1. ordered Cd<sub>0.5</sub>Hg<sub>0.5</sub>Te (P3m1), at p = 1 GPa: DFT-PBE (remark: doubtful: so small a gap may close between the k-points) theoretical band gap 0.0 eV
2. PbTi<sub>2</sub>HfO<sub>6</sub> (R32): DFT (r2SCAN) theoretical band gap 0.0 eV
3. WV<sub>3</sub>Se<sub>6</sub>Te<sub>2</sub> (P3m1), cell parameters taken from WMo<sub>3</sub>Se<sub>6</sub>Te<sub>2</sub>: DFT-PBE theoretical band gap 0.0 eV
4. Cs2SeBr6 (Fm-3m), -2.4% uniaxial strain along [111]: HSE06@PBE theoretical band gap 2.5 eV
5. TiSn<sub>3</sub>S<sub>7</sub>Se (P3m1), -4.5% axial strain along [11-20] at fixed cross-section: DFT (LDA) theoretical band gap 0.0 eV
6. CdZnSSe (Pmm2), +3.6% uniaxial strain along [010], other dimensions held: HSE06@PBE theoretical band gap 1.7 eV; vs experiment: Cd0.5Zn0.5S0.5Se0.5 (wurtzite, P63mc): band gap 2.45 eV (film, 300 K, optical transmission)
7. cubic strontium titanium oxide (Pm-3m): DFT-PBEsol theoretical band gap 1.9 eV; vs experiment: band gap 3.2 eV (powder, photoelectrochemical photocurrent spectrum)
8. SnCdSe<sub>2</sub>, two-dimensional (2D) nanosheet: HSE06@PBE theoretical band gap 2.1 eV
9. BiInO3 (R32), +1.5% shear strain between [1-100] and [11-20]: DFT-PBEsol theoretical band gap 1.7 eV
10. Cu2CdSnTe4 (I-42m), at 1 GPa: DFT (LDA) theoretical band gap 0.0 eV
11. HfTa<sub>3</sub>C<sub>4</sub> (C2/m), +2% equibiaxial strain in (100): DFT-PBE theoretical band gap 0.0 eV
12. SnGeSb<sub>2</sub>Te<sub>5</sub> (Cm), +1% equibiaxial strain in (010): hybrid DFT (HSE06) theoretical band gap 0.0 eV
13. Mg<sub>2</sub>GeSiO<sub>6</sub> (Cc), -2.4% equibiaxial strain in (010): HSE06@PBE theoretical band gap 5.3 eV
14. MnNiF4 (Cmmm): DFT-PBEsol theoretical band gap 0.5 eV
15. zinc-blende SiGe (F-43m), -0.75% biaxial strain in the (001) plane: GW (G0W0@PBE) theoretical band gap 1.0 eV; vs experiment: Si0.5Ge0.5 (alloy, amorphous): optical gap 1.45 eV (film, hydrogenated a-Si,Ge:H, about 50 at.% Ge, glow discharge, Tauc plot)
16. theta-CuGa2 (P4/mmm): DFT-PBE theoretical band gap 0.0 eV